{"compound": "K4BiBr", "space_group": "I4_1/amd", "method": "r²SCAN+rVV10", "volume [Å³/atom]": 45}
{"compound": "W2Re3Co3B4", "space_group": "Pm", "method": "r²SCAN", "volume [Å³/atom]": 10}
{"compound": "chalcopyrite CuGaS2", "expt.": "volume = 18.75 Å³/atom (diffraction)", "method": "r²SCAN+rVV10", "volume [Å³/atom]": 18}
{"compound": "BaSiO2(OH)2", "space_group": "Fdd2", "method": "r²SCAN", "volume [Å³/atom]": 12}
{"compound": "CrCl2", "space_group": "Immm", "expt.": "CrCl2 (Pnnm): volume = 23.00 Å³/atom (diffraction)", "method": "r²SCAN+U+rVV10", "volume [Å³/atom]": 26}
{"compound": "Sr4Cr5O9", "space_group": "Cmmm", "method": "r²SCAN+rVV10", "volume [Å³/atom]": 13}
{"compound": "Na2OsTaO6", "space_group": "P2_1/c", "method": "r²SCAN+rVV10", "volume [Å³/atom]": 11}
{"compound": "Na3TaS4", "space_group": "I-43m", "method": "r²SCAN", "volume [Å³/atom]": 23}
{"compound": "Ti3Fe3BeGe2", "space_group": "P-62m", "method": "r²SCAN", "volume [Å³/atom]": 13}
{"compound": "EuTeS3", "space_group": "P2_1/m", "method": "r²SCAN+D3", "volume [Å³/atom]": 25}
{"compound": "Gd12Ru2Cu3Ag2", "space_group": "Imm2", "method": "r²SCAN", "volume [Å³/atom]": 26}
{"compound": "RbLuO2", "space_group": "R-3m", "expt.": "volume = 15.98 Å³/atom (diffraction)", "method": "HSE06", "volume [Å³/atom]": 16}
{"compound": "KAlO2", "space_group": "I-42d", "expt.": "KAlO2 (Pbca): volume = 14.35 Å³/atom (300 K, diffraction)", "method": "r²SCAN", "volume [Å³/atom]": 14}
{"compound": "TlCuF3", "space_group": "Pm-3m", "method": "r²SCAN", "volume [Å³/atom]": 14}
{"compound": "Ti5CAs3", "space_group": "P63/mcm", "method": "r²SCAN", "volume [Å³/atom]": 14}
{"compound": "CoFeF6", "space_group": "P-1", "method": "r²SCAN+U", "volume [Å³/atom]": 13}
{"compound": "RbFe(SO4)2", "space_group": "P-3", "method": "r²SCAN", "volume [Å³/atom]": 14}
{"compound": "KLiSO4", "space_group": "R3", "expt.": "KLiSO4 (P63): volume = 14.12 Å³/atom (diffraction)", "method": "HSE06", "volume [Å³/atom]": 15}
{"compound": "high-temperature tetragonal NbO(PO4)", "expt.": "NbO(PO4) (P4/n): volume = 11.97 Å³/atom (diffraction)", "method": "r²SCAN+rVV10", "volume [Å³/atom]": 12}
{"compound": "FrIO4", "space_group": "I4_1/a", "method": "r²SCAN", "volume [Å³/atom]": 23}
{"compound": "Au3InCl6", "space_group": "R-3", "method": "HSEsol", "volume [Å³/atom]": 25}
{"compound": "Ca2Ni6Cu", "space_group": "R-3m", "method": "GGA-PBE", "volume [Å³/atom]": 15}
{"compound": "Cu2InGaSe4", "space_group": "I-4", "method": "HSEsol", "volume [Å³/atom]": 23}
{"compound": "LiBeN", "space_group": "P21/c", "expt.": "volume = 8.58 Å³/atom (diffraction)", "method": "r²SCAN+rVV10", "volume [Å³/atom]": 8}